Calculated properties

tetragonal SnCu₂Mn (I4/mmm); BLYP (remark: not the ground state); calculated band gap 0.00 eV
monoclinic PtSnTiTe₆ (Cm); rev-vdW-DF2; calculated band gap 0.00 eV
monoclinic C₈H₆Te₂ (P2₁/c); DFT-PBEsol; calculated band gap 1.90 eV
hexagonal Co₂B (P6₃/mmc), keeping the Pt₂B lattice; DFT-HSE06; calculated band gap 0.00 eV; vs measured: unstrained Co2B (I4/mcm): band gap 0 eV (a metal, no gap)
tetragonal Pd₅PtAs (P4/mmm); TM; calculated band gap 0.00 eV
tetragonal GaAuSe₂ (P-4m2), keeping the AgGaSe₂ lattice; r²SCAN0; calculated band gap 0.82 eV
trigonal K₂CaSe₂ (P-3m1), under biaxial strain of -0.8% in the (10-10) plane; PBEsol+D3(BJ); calculated band gap 2.00 eV
trigonal La₂STeH₂ (P-3m1), +3% [1-100] uniaxial strain; DFT-HSE06; calculated band gap 2.48 eV
In2Sb2Se3Te3 (P2/m), on the lattice of Bi2Sb2Se3Te3; HSE06+D3(BJ); calculated band gap 0.00 eV
tetragonal MoK₂OCl₅ (I4mm), -2% [100] uniaxial strain; DFT-r2SCAN; calculated band gap 1.36 eV
tetragonal Cs₂TeO₂F₄ (I4/mmm), 1 GPa; DFT-PBEsol; calculated band gap 3.28 eV
monoclinic CdMg₂Cl₆ (C2/m); HSE06+D3; calculated band gap 5.66 eV
orthorhombic Sc₈AsP₅Te₂ (Immm); DFT-HSE06; calculated band gap 0.00 eV
Sr2GeF8 (C2/m); optB88-vdW; calculated band gap 5.32 eV
orthorhombic Zn₃PbSSe₃ (Pmm2), +1.5% axial strain along [010] at fixed cross-section; DFT-HSE06; calculated band gap 1.42 eV
monoclinic MoSr₃O₆ (P2₁/c); TASK; calculated band gap 3.13 eV
NaCd2InS4 (Cm), on the lattice of AgCd2InS4; DFT-r2SCAN; calculated band gap 1.77 eV
rhombohedral Ga₅N₂P₃ (R3m); DFT-HSE06; calculated band gap 0.00 eV
rhombohedral Rh₃Li₂NaSe₆ (R-3); SCAN0; calculated band gap 2.34 eV
tetragonal CaSiN₂ (I-42d); DFT-HSE06; calculated band gap 5.41 eV; vs measured: CaSiN2 (orthorhombic, Pbca): optical gap 4.16 eV (approximate value, diffuse reflection spectrum)
monoclinic Pb₄BeMgS₆ (Cm); r²SCANh; calculated band gap 2.50 eV
cubic CuFe₄Hf (F-43m); DFT (LDA); calculated band gap 0.00 eV
trigonal Pt₂Sn₃S₁₀ (P-3m1); HSE06+D3(BJ); calculated band gap 1.16 eV
tetragonal Sn₂CdO₃ (P4mm); TASK; calculated band gap 0.81 eV
Ge4Sb2Te7 (R-3m); DFT-HSE06; calculated band gap 0.64 eV
rhombohedral SnGe₃S₂Te₂ (R-3m); SCAN+rVV10 (remark: doubtful: the gap is so narrow that the bands may be crossed or inverted); calculated band gap 0.12 eV
cubic Ag₃AsO₄ (P-43n); WC; calculated band gap 0.00 eV; vs measured: band gap 1.6 eV (powder)
C4O6 (P21/c); PBEsol+D3(BJ); calculated band gap 3.46 eV
PtCu2 (P-3m1); BLYP; calculated band gap 0.00 eV
SrSn3Ti4O12 (Amm2), at 16 GPa; GW (G0W0 from r²SCAN); calculated band gap 2.26 eV
Fe9Al2Ga (C2/m), Immm order; DFT-HSE06; calculated band gap 0.00 eV
FrK2NbO4 (I-42m), +4.5% shear strain between [110] and [001]; B3PW91; calculated band gap 5.50 eV